DFT results

AlGaNiO4 (space group Imma) by DFT (r2SCAN) => highest spin magnetic moment among all atomic sites 1.700 μB
AlInSb2 (space group Pmn21), biaxially strained by -1.5% in the (100) plane by DFT-PBEsol => cell length a 4.526 Å, lattice parameter b 7.616 Å, lattice parameter c 7.240 Å, D_calc 5.127 g/cm^3, avg. NN distance rNN 2.681 Å, shortest In–neighbor distance in the first coordination shell 2.783 Å
SnSi4 (space group R3m), keeping the GeSi4 lattice by PET-OMat-S (machine-learned potential) => lowest zone-center optical phonon frequency (negative if imaginary) 39.50 cm-1
willemite-II Si3N4 by SevenNet-0 (machine-learned potential) => cell volume per atom 9.7 Å³ per atom [experiment: Si3N4 (P63/m): volume = 10.40 Å³/atom (295 K, diffraction)]
ZrHfN2 (space group P4/mmm), biaxially strained by -3% in the (001) plane by DFT (LDA) => D(E) averaged from about 0.2 eV below to about 0.2 eV above EF 0.285 states/eV per atom, average electron speed at the Fermi level 10.51 10⁵ m/s, energy relative to the unstrained structure 51.59 meV/atom, mean in-plane normal stress in the tension-positive convention -25.77 GPa
Hf3RuN4 (space group R-3m), on the lattice of Hf3NbN4 by DFT-PBE => D(E) averaged from about 0.2 eV below to about 0.2 eV above EF 0.215 states/eV per atom
NbTaSe8 (space group P422), biaxially strained by +1.6% in the (001) plane by DFT-PBE => strain perpendicular to the (001) plane -0.321 %
PtFe (space group Pm-3m) by DFT (r2SCAN) (remark: not the ground state) => D(E) averaged from about 0.2 eV below to about 0.2 eV above EF 1.075 states/eV per atom, average electron speed at the Fermi level 3.586 10⁵ m/s, spin polarisation in the vicinity of the Fermi level -74.12 %, highest spin magnetic moment among all atomic sites 3.282 μB [experiment: PtFe (P4/mmm): ordered moment = 2.8 μB (for Fe)]